DFT results

TiTaC2 (P2/m, No. 10), under uniaxial strain of +1.5% in the [001] direction by DFT-r2SCAN -> cell volume per atom 10.8 Å3/atom
Zn2In2O5 (P63/mmc, No. 194), +3% (0001) biaxial strain, out-of-plane dimension fixed by PBE0@PBE -> calculated band gap 2.89 eV; vs experimental value: Zn2In2O5 (phase not stated): band gap = 2.9 eV (3.6e+20 carriers per cm³)
ordered PbSe0.4Te0.6 (C2/m, No. 12), +0.5% equibiaxial strain in (001) by MACE-MPA-0 (machine-learned potential) -> E_strained − E_unstrained 0.398 meV/atom, mean biaxial stress (tension positive) 0.379 GPa
NaCuTiN2 (P-4m2, No. 115) by DFT-PBEsol -> E_form -0.66 eV/atom
spinel ZnCr2S4 (Fd-3m, No. 227) by PW91 -> largest local magnetic moment (spin contribution) 2.909 μ_B
cubic perovskite SrRuO3 by DFT-PBEsol -> cell volume per atom 11.9 Å3/atom; vs experimental value: SrRuO3 (Pnma): volume = 12.08 Å³/atom (diffraction)
Mg2SnSiN4 (I-4), +1.6% uniaxial strain along [001] by PET-OMAD-S+D3(BJ) (machine-learned potential) -> cell volume per atom 12.0 Å3/atom
L12 Pt3Fe (Pm-3m, No. 221) by PW91 (remark: not the ground state) -> density of states within about 0.2 eV of the Fermi energy 1.080 states/eV per atom, ⟨v_F⟩ 3.033 10⁵ m/s, near-E_F spin polarization -38.01 %, largest local magnetic moment (spin contribution) 3.270 μ_B; vs experimental value: ordered moment = 3.3 μB (Cu3Au type, for Fe, 0 K, saturation moment)
Sr2HfGeO6 (Fm-3m) by DFT-PBE (remark: doubtful) -> orientationally averaged effective hole mass (harmonic average) 1.193 m_e
In3AlP3As (Aem2, No. 39), under uniaxial strain of -1% in the [010] direction by DFT-PBEsol -> orientationally averaged effective hole mass (harmonic average) 0.163 m_e, E_strained − E_unstrained 0.803 meV/atom, axial stress under uniaxial loading (tensile positive) -0.938 GPa
InSn2NbO6 (P4/mmm, No. 123), with the lattice vectors of InPb2NbO6 by DFT-PBE -> average electron effective mass 0.44 m_e
L12 Pt3Ga (Pm-3m) by SevenNet-l3i5 (machine-learned potential) -> E_form -0.45 eV/atom; vs experimental value: formation enthalpy = -165 kJ/mol (powder, direct synthesis calorimetry at 1373 K)
HoCo9In2 (P4/mbm, No. 127) by DFT-PBE -> E_form -0.06 eV/atom
PtPdSi (F-43m, No. 216), under uniaxial strain of -3% in the [001] direction by DFT-PBE -> cell volume per atom 15.7 Å3/atom
Sc4IrCuAl2 (R-3m, No. 166) by DFT-PBEsol -> density of states within about 0.2 eV of the Fermi energy 0.609 states/eV per atom
zinc-blende GeC (F-43m, No. 216), +2% (001) biaxial strain, out-of-plane dimension fixed by HSE06@PBE -> calculated lowest direct band-gap energy E_dir 4.035 eV
Pb2SiC (Cm, No. 8) by DFT (LDA) -> shear modulus (VRH average) 22.88 GPa, E_Hill 62.02 GPa, Hill-averaged Poisson ratio 0.355, longitudinal acoustic velocity (polycrystalline average) 3.299 km s⁻¹, transverse acoustic velocity v_T in polycrystalline form 1.564 km s⁻¹, θ_D^el 192.4 K
gray As (R-3m, No. 166) by r²SCAN+D3(BJ) -> cell volume per atom 21.6 Å3/atom; vs experimental value: volume = 21.53 Å³/atom (diffraction)
KAgO2 (Cmcm) by DFT-PBEsol -> calculated lowest direct band-gap energy E_dir 1.444 eV
L10 FeNi (P4/mmm, No. 123), under uniaxial strain of -3% in the [110] direction by DFT-PBE -> magnetic moment per atom 1.56 μ_B/atom; vs experimental value: unstrained Fe0.5Ni0.5 (alloy, Fm-3m): saturation moment per atom = 1.69 μB (experimental value quoted from Swartzendruber et al.)
SC16 GaAs (Pa-3, No. 205) by B3LYP (remark: doubtful: the run may have ended in a false, metastable or unconverged electronic or spin state) -> calculated lowest direct band-gap energy E_dir 0.575 eV; vs experimental value: GaAs (ZnS type, F-43m): band gap = 1.35 eV (298 K)
BaSrTi2O6 (P4/mmm, No. 123), -1% equibiaxial strain in (110) by DFT-r2SCAN -> calculated lowest direct band-gap energy E_dir 2.429 eV; vs experimental value: BaSrTi2O6 (alloy, Pm-3m): smallest direct gap = 3.96 eV (film, optical transmittance)
Ba3ZrTi2O9 (Cmmm) by DFT-PBE -> E_form -3.18 eV/atom
rutile VO2 (P42/mnm) by MACE-MPA-0 (machine-learned potential) (remark: without LO-TO splitting) -> highest optical phonon frequency at Γ 704 cm^-1; vs experimental value: VO2 (low-temperature phase, P21/c): highest zone-centre phonon = 710 cm⁻¹ (infrared-active, E perpendicular to a_m, infrared spectroscopy)
FePdAsCl (Pmm2, No. 25), with the lattice vectors of FeNiAsCl by DFT-PBEsol -> calculated band gap 0.00 eV
α-FeSO4 (Cmcm, No. 63), under uniaxial strain of -2.4% in the [100] direction by DFT-PBE -> magnetic moment per atom 0.67 μ_B/atom
HgMg3S2Se2 (Pmm2, No. 25) by DFT-r2SCAN -> E_form -1.21 eV/atom
ordered Sn0.25Si0.75C (P-43m, No. 215), under uniaxial strain of -1.6% in the [111] direction by GFN1-xTB (tight binding) -> average electron effective mass 0.52 m_e
SiO2 (P6422), +0.8% biaxial strain in the (0001) plane by Vashishta (force field) -> cell volume per atom 13.4 Å3/atom; vs experimental value: unstrained SiO2 (P6222): volume = 13.23 Å³/atom (diffraction)
Cd2ZnSe3 (I-4m2) by DFT-PBEsol -> lowest optical-branch frequency at the BZ center (negative for an imaginary mode) 41.36 cm^-1
double perovskite Sr2NiWO6 (I4/m, No. 87) by DFT-r2SCAN -> calculated band gap on the k-point mesh, which may exceed the true gap (0 if below 0.1 eV) 2.65 eV
KSn2AsBr2 (P-6m2, No. 187) by DFT-PBE -> bulk modulus 27 GPa